First-principles data

formula  symmetry  case  theory  volume per atom [A^3/atom]  observed
hexagonal BaVSe3  P63/mmc  +2% biaxial strain in the (0001) plane  PET-OMat-S (machine-learned potential)  26.4  unstrained BaVSe3 (P63/mmc): volume 24.87 Å³/atom (diffraction)
ordered Ga$_{0.8}$In$_{0.2}$N  R$\bar{3}$m, No. 166  (0001) in-plane biaxial strain of -1%  GGA-PBEsol  9.9  -
AlGaScN$_{3}$  I4mm, No. 107  -  PET-MAD-S 1.6+D3(BJ) (machine-learned potential)  9.6  -
rock-salt RbCl  Fm$\bar{3}$m, No. 225  (001) in-plane biaxial strain of +3%  GGA-PBE  39.4  unstrained RbCl (Fm-3m): volume 35.63 Å³/atom (diffraction)
AlNiRu$_{2}$  Fm$\bar{3}$m, No. 225  under 6 GPa  GGA-PBEsol  12.3  -
AlAgPtRu$_{2}$  I4mm, No. 107  uniaxial strain ε = +3% along [110]  GGA-PBEsol  14.4  -
CoB  Pnma, No. 62  -  PET-OMat-S (machine-learned potential)  7.8  volume 7.86 Å³/atom (diffraction)
CSi$_{7}$  R3m, No. 160  -  MACE-MPA-0 (machine-learned potential)  18.0  -